Computed values

* Ta5V3 (P4/mmm): DFT (r2SCAN) average volume per atom 16 Å³/atom
* VZr2HfN4 (C2), spins alternating (110) planes: DFT (r2SCAN) average volume per atom 11 Å³/atom
* Ag9InSn2 (P-6m2), -1.5% biaxial strain in the (0001) plane: PET-OMat-S (machine-learned potential) average volume per atom 19 Å³/atom
* CuRh2Pd2 (Cmcm): DFT-PBEsol average volume per atom 14 Å³/atom
* IrLi2AgH6 (P-3m1), -1% biaxial strain in the (0001) plane: DFT-PBEsol average volume per atom 10 Å³/atom
* Hg4BeSe3S2 (Imm2): PET-OMat-S (machine-learned potential) average volume per atom 26 Å³/atom
* FeRb3H6 (Fm-3m): hybrid DFT (HSE06) average volume per atom 16 Å³/atom
* Al2BaO4 (P6322), -1.2% uniaxial strain along [0001]: DFT-PBEsol average volume per atom 15 Å³/atom [experiment: unstrained Al2BaO4 (P6322): volume 14.88 Å³/atom (diffraction)]